{"compound": "C5H5BrClN", "space_group": "Pca2_1, orthorhombic", "system": "at 1 GPa", "method": "r2SCAN+D3(BJ)", "atomic volume [Å³ per atom]": 12, "measured": "C5H5BrClN (Pca21) at ambient pressure: volume 12.89 Å³/atom (297 K, diffraction)"}
{"compound": "ScGaWO6", "space_group": "P-31c", "method": "PBEsol", "atomic volume [Å³ per atom]": 11}
{"compound": "Mn15Co", "space_group": "Cmmm", "method": "r2SCAN", "remark": "doubtful", "atomic volume [Å³ per atom]": 14}
{"compound": "Pt7Pd2 intermetallic", "space_group": "P-62m, hexagonal", "method": "r2SCAN", "atomic volume [Å³ per atom]": 15}
{"compound": "Ba7In3O2", "space_group": "Cmmm", "method": "HSE06", "atomic volume [Å³ per atom]": 34}
{"compound": "sodium zinc fluoride Na2ZnF4", "space_group": "I4/mmm, tetragonal", "method": "r2SCAN", "atomic volume [Å³ per atom]": 13}
{"compound": "TiMoCo4Ag2 intermetallic", "space_group": "P-4m2, tetragonal", "method": "HSE06", "atomic volume [Å³ per atom]": 13}
{"compound": "Sc6CrIr5 intermetallic", "space_group": "Immm, orthorhombic", "system": "at 1.5 GPa", "method": "r2SCAN", "atomic volume [Å³ per atom]": 17}
{"compound": "mercury beryllium telluride Hg2BeTe3", "space_group": "I4/mmm, tetragonal", "method": "MACE-MPA-0 (machine-learned potential)", "atomic volume [Å³ per atom]": 27}
{"compound": "VRh8 intermetallic", "space_group": "I4/mmm, tetragonal", "system": "at 9 GPa", "method": "HISS", "atomic volume [Å³ per atom]": 13}
{"compound": "strontium calcium lead telluride SrCaPb2Te4", "space_group": "Imma, orthorhombic", "system": "Imma order with 46% unlike pairs", "method": "HSE06", "atomic volume [Å³ per atom]": 35}
{"compound": "C10F8", "space_group": "P21/c", "method": "r2SCAN+D3(BJ)", "atomic volume [Å³ per atom]": 12, "measured": "volume 11.76 Å³/atom (100 K, diffraction)"}
{"compound": "Ga2PdCo2IrMn2", "space_group": "P-4m2, tetragonal", "method": "MACE-MPA-0 (machine-learned potential)", "atomic volume [Å³ per atom]": 13}
{"compound": "Tl2LaAcTe3Se", "space_group": "Pm, monoclinic", "method": "PBEsol", "atomic volume [Å³ per atom]": 36}
{"compound": "Gd2S3-type yttrium oxide", "method": "SevenNet-0 (machine-learned potential)", "atomic volume [Å³ per atom]": 13, "measured": "Y2O3 (Ia-3): volume 14.91 Å³/atom (diffraction)"}
{"compound": "C18H4Br4N4S4", "space_group": "P-1, triclinic", "system": "at 2 GPa", "method": "rVV10", "atomic volume [Å³ per atom]": 13}
{"compound": "MgGeAl2In2Te8", "space_group": "Cm, monoclinic", "method": "r2SCAN", "atomic volume [Å³ per atom]": 31}
{"compound": "B2AsSb", "space_group": "R3m", "method": "r2SCAN", "atomic volume [Å³ per atom]": 16}
{"compound": "Hg2Ba4AsP3", "space_group": "P1, triclinic", "system": "P1 order with 38% unlike pairs", "method": "MACE-MPA-0 (machine-learned potential)", "atomic volume [Å³ per atom]": 32}
{"compound": "tantalum iridium oxide TaIr3O8", "space_group": "R-3, rhombohedral", "method": "vdW-DF-C09", "atomic volume [Å³ per atom]": 10}
{"compound": "FeCuPb2O3S", "space_group": "P4/nmm, tetragonal", "method": "PBEsol", "atomic volume [Å³ per atom]": 15}
{"compound": "Sn4H6Cl10Ge4", "space_group": "P-1", "method": "rVV10", "atomic volume [Å³ per atom]": 24}
{"compound": "TiNbZn4 intermetallic", "space_group": "F-43m, cubic", "system": "-4.5% biaxial strain in the (001) plane", "method": "PBEsol", "atomic volume [Å³ per atom]": 14}
{"compound": "MgY2 intermetallic", "space_group": "I4/mmm, tetragonal", "method": "r2SCAN+SOC", "atomic volume [Å³ per atom]": 30}
{"compound": "CoCu5 intermetallic", "space_group": "C2/m, monoclinic", "method": "MACE-MPA-0 (machine-learned potential)", "atomic volume [Å³ per atom]": 12}
{"compound": "HfMg2GeO6", "space_group": "R3, rhombohedral", "system": "+3.6% uniaxial strain along [0001]", "method": "PBEsol", "atomic volume [Å³ per atom]": 11}
{"compound": "magnesium copper aluminum sulfide Mg2CuAlS4", "space_group": "I-42m, tetragonal", "method": "MACE-MPA-0 (machine-learned potential)", "atomic volume [Å³ per atom]": 21}
{"compound": "potassium hexafluorogermanate", "space_group": "P-3m1, trigonal", "system": "-1.2% biaxial strain in the (0001) plane", "method": "PBEsol", "atomic volume [Å³ per atom]": 14, "measured": "unstrained K2GeF6 (P-3m1): volume 14.13 Å³/atom (diffraction)"}
{"compound": "Mn8Sn", "space_group": "I4/mmm", "system": "-1% uniaxial strain along [001]", "method": "PET-OMat-S (machine-learned potential)", "atomic volume [Å³ per atom]": 12}
{"compound": "CoCr2Se4", "space_group": "C2/m", "system": "+3% biaxial strain in the (001) plane", "method": "PBEsol", "atomic volume [Å³ per atom]": 18}
{"compound": "BaAuBi intermetallic", "space_group": "P6_3/mmc, hexagonal", "method": "PBEsol", "atomic volume [Å³ per atom]": 32, "measured": "volume 31.84 Å³/atom (diffraction)"}
{"compound": "SrRuO3", "space_group": "I4/mcm", "system": "at 1.5 GPa", "method": "SevenNet-l3i5 (machine-learned potential)", "atomic volume [Å³ per atom]": 12, "measured": "SrRuO3 (Pnma) at ambient pressure: volume 12.08 Å³/atom (diffraction)"}